Calculated properties

Q: What does LDA give for InGa3AlAs5 [R3m]?
A: The calculated band gap is 0.00 eV.

Q: What does rev-vdW-DF2 give for cubic CsRbMg2Cl6 [Fm-3m, cubic]?
A: The calculated band gap is 3.73 eV.

Task: estimate the rVV10 result for orthorhombic NbMo4 [Fmmm, orthorhombic].
Answer: calculated band gap 0.00 eV

Task: estimate the HISS result for Sc2PdAl6 [P-3m1] (on the lattice of Y2PdAl6).
Answer: calculated band gap 0.00 eV

Q: What does HSE06 give for Al2Se2Te [I41md]?
A: The calculated band gap is 3.34 eV.

Q: What does B3LYP give for monoclinic AlYO3 [P21/m, monoclinic]?
A: The calculated band gap is 4.62 eV.

Task: estimate the WC result for tetragonal tungsten hemiboride [I4/mcm, tetragonal] (+1.5% uniaxial strain along [100]).
Answer: calculated band gap 0.00 eV
Experimentally, unstrained W2B (I4/mcm) has a band gap of 0 eV (a metal, no gap).

Task: estimate the HSE06 result for chalcopyrite-type zinc silicon diphosphide (-1% uniaxial strain along [110]).
Answer: calculated band gap 2.08 eV
In the lab, ZnSiP2 (chalcopyrite, I-42d) shows a band gap of 2.1 eV (earlier experiments on single crystals).

Task: estimate the mBJ result for BaPbCdO2Cl2 [Cm].
Answer: calculated band gap 3.77 eV

Q: What does HSE06 give for orthorhombic ScGa2N3 [Immm, orthorhombic] (on the lattice of ScIn2N3)?
A: The calculated band gap is 1.14 eV.

Q: What does TPSS give for rhombohedral Rb2AuBr [R-3m, rhombohedral] (on the lattice of Rb2AuCl)?
A: The calculated band gap is 3.05 eV.

Q: What does HSE06 give for zincblende beryllium sulphide [F-43m, cubic]?
A: The calculated band gap is 4.15 eV.
When it is measured, the band gap is 5.5 eV.